| Crystal | Symmetry | Case | Functional | Remark | Result | experimental value |
|---|---|---|---|---|---|---|
| Ca₂Y₂AgAuTe₆ | Amm2, orthorhombic | +2% biaxial strain in the (001) plane | HSEsol | - | computed bandgap 1.38 eV | - |
| RbNiAsF₆ | P3, trigonal | on the lattice of RbNiSbF6 | r2SCAN | - | softest optical mode frequency at q = 0 (negative if unstable) 61.56 1/cm | - |
| alpha-SnS | Pnma | -1% uniaxial strain along [001] | HSE06 | - | computed bandgap 1.37 eV | unstrained SnS (orthorhombic layered, Pnma): band gap = 1.15 eV (80 K, optical absorption) |
| SrAgP | P-6m2, hexagonal | - | PET-OMAD-S (machine-learned potential) | - | softest optical mode frequency at q = 0 (negative if unstable) 106.1 1/cm | - |
| ZrRhNiCu | Pmmm, orthorhombic | +4.5% uniaxial strain along [001], other dimensions held | HSE06 | - | computed bandgap 0.00 eV | - |
| VNb₂C₂ | R-3m, rhombohedral | - | r²SCAN+D3(BJ)+SOC | - | DOS near EF (about ±0.2 eV) 0.404 states/eV per atom | - |
| ZrAl3-type Pd3In | I4/mmm | -1% uniaxial strain along [001] | MGGAC | - | DOS near EF (about ±0.2 eV) 0.276 states/eV per atom | - |
| MgTe₂ | Pnnm, orthorhombic | - | HSE06 | - | computed direct gap Eg,dir 1.506 eV | - |
| YRuIrSi₂ | I-4m2, tetragonal | - | SCAN+rVV10 | doubtful: it includes the strain energy of another functional's geometry | ΔHf -1.15 eV atom⁻¹ | - |
| MnFe₃ | Pm-3m, cubic | - | MEAM (force field) | - | mean atomic volume 11.9 Å³ per atom | - |
| AgNaSn₂Br₆ | R3, rhombohedral | on the lattice of AgNaSn2Cl6 | HSE06 | without LO-TO splitting | highest optical phonon frequency at Γ 174 1/cm | - |
| TiGeSi2O8 | Immm | -1.6% biaxial strain in the (001) plane | r2SCAN | without LO-TO splitting | highest optical phonon frequency at Γ 935 1/cm | - |